{"compound": "NiAs-type CrSb", "method": "GGA-PBE", "formation energy per atom [eV/atom]": 0.12, "experiment": "formation enthalpy = -5.999 kJ/mol (powder, 298 K, high-temperature direct synthesis calorimetry)"}
{"compound": "HfW", "space_group": "Pm-3m, #221", "method": "GGA-PBE", "computed E_gap [eV]": 0.00}
{"compound": "Sc3YAl2N6", "space_group": "Pmm2, #25", "method": "r2SCAN meta-GGA", "computed widest gap in the density of states around EF [eV]": 0.896, "computed electronic gap between occupied and empty levels [eV]": 0.896}
{"compound": "K2AgSb", "space_group": "Cmcm, #63", "method": "GGA-PBE", "εs": 12.6}
{"compound": "Pb2ZrTiO6", "space_group": "Imm2, #44", "method": "GGA-PBEsol", "average volume per atom [A^3/atom]": 13.3}
{"compound": "HfSnO4", "space_group": "Cmmm, #65", "system": "(100) surface plane, 6.7 Å thick layer", "method": "GGA-PBEsol", "ionization potential [eV]": 7.72}
{"compound": "ordered Sn0.3Si0.2Ge0.5", "space_group": "R3m, #160", "method": "PET-MAD-S 1.6 (machine-learned potential)", "Voigt–Reuss–Hill shear modulus [GPa]": 31.04, "VRH Young's modulus [GPa]": 78.76, "elastic constant C11 [GPa]": 102.1, "elastic constant C12 [GPa]": 37.56, "elastic constant C13 [GPa]": 29.98, "elastic constant C33 [GPa]": 111.8}
{"compound": "ordered Mg0.2Zn0.8O", "space_group": "I-4, #82", "method": "MACE-MPA-0 (machine-learned potential)", "lowest zone-center optical phonon frequency (negative if imaginary) [1/cm]": 126.8}
{"compound": "HfTaS3Se", "space_group": "P3m1, #156", "system": "neutral point defect H_i, 24-atom supercell, referenced to the pure elements", "method": "rev-vdW-DF2", "remark": "doubtful: it includes the strain energy of another functional's geometry", "defect formation energy [eV]": 0.48}
{"compound": "MnB2", "space_group": "P6/mmm, #191", "system": "neutral point defect H_i, in the boron-rich limit, using a cell of 24 atoms", "method": "GGA-PBEsol", "defect formation energy [eV]": 2.03}
{"compound": "TiNiSi2", "space_group": "Pmmn, #59", "system": "(001) surface plane, 4.8 Å thick layer", "method": "RPBE", "N(E) within ~0.2 eV of EF [states/eV per atom]": 0.607}
{"compound": "ScCu2InO4", "space_group": "P-3m1", "system": "neutral O vacancy (site 2 of 2), 32-atom cell, from the pure elements", "method": "RPBE", "remark": "doubtful: it includes the strain energy of another functional's geometry", "defect formation energy [eV]": 2.70}